compound; space group; system; theory; calculated band gap [eV]; experiment
KNbO3; Amm2; +0.8% biaxial strain in the (010) plane; WC; 2.07; -
MnP-type NiGe; -; +3% [010] uniaxial strain, lateral dimensions fixed; GGA-PBEsol; 0.00; -
Ni6HfAl; P-6m2; -; HSE; 0.00; -
Hf2TiRu3Al6; Imm2; -; HSE; 0.56; -
Sn3S5Se; Cm; -; rVV10; 0.81; -
Ga6NPSb4; Pmm2; -; HSE; 0.00; -
Mg2ScNi3; P4/mmm; -; SG4; 0.00; -
Sc2CuRh3Si4; C222; -; LAK; 0.00; -
Zn3CdO2SeS; P1; -; r²SCAN; 1.12; -
BaFeZnF6; P312; -; HSE; 3.26; -
YHOSe; P21/m; -; GW (G0W0@r2SCAN); 3.69; -
2H-CuAlO2; P63/mmc; -4.5% uniaxial strain along [1-100], other dimensions held; DD-RSH-CAM; 4.32; -
Y3ScPt4Sb4; P-43m; -; PBEsol0; 1.61; -
SrMgAu2; P4/mmm; -; MS-B86bl; 0.00; -
FrInTe2; P63/mmc; -; HSE; 1.09; -
Ir2CuZn; P4mm; -; vdW-DF2; 0.00; -
CoNiFe; Imm2; -; PBEsol+DMFT; 0.00; -
SrAl2Se4; I422; -; GGA-PBEsol; 2.92; -
BeS; P-3m1; -; HSE06+D3(BJ); 4.51; BeS (F-43m): band gap 5.5 eV
rock-salt CdS; -; -; HSE; 1.23; CdS (P63mc): band gap 2.4 eV (bulk)
TiP-type ZrAs; P63/mmc; shear strain of +5.4% between the [11-20] and [0001] directions; r²SCAN; 0.00; unstrained ZrAs (P63/mmc): band gap 0 eV (metallic, no gap)
Ba2ZnCu; P4/mmm; -; MS1; 0.00; -
Sr2WMoO8; I-4; -; GGA-PBEsol; 3.91; -
VPd; Pmma; +1.5% uniaxial strain along [100], other dimensions held; HSE; 0.00; -
BP; R-3m; -; B3PW91; 1.93; BP (zinc blende, F-43m): band gap 2.0 eV
delafossite YCuO2; R-3m; +2.4% equibiaxial strain in (0001), other strain components zero; WC; 2.55; unstrained YCuO2 (phase not stated): optical gap 3.5 eV
TiIrZnAl; F-43m; -3% uniaxial strain along [111], other dimensions held; HSE; 0.73; -
Mg2Y2Au2AgZn; P-4m2; -; rVV10; 0.00; -
ZrTeS4; P2/m; -; PBE0; 2.17; -
ZnSiAsP; I212121; -; r2SCAN50; 3.94; -
AgCuZn4; P4/mmm; -; r²SCAN; 0.00; -
CdHg3Te4; R3m; at 0.5 GPa; HISS; 0.58; -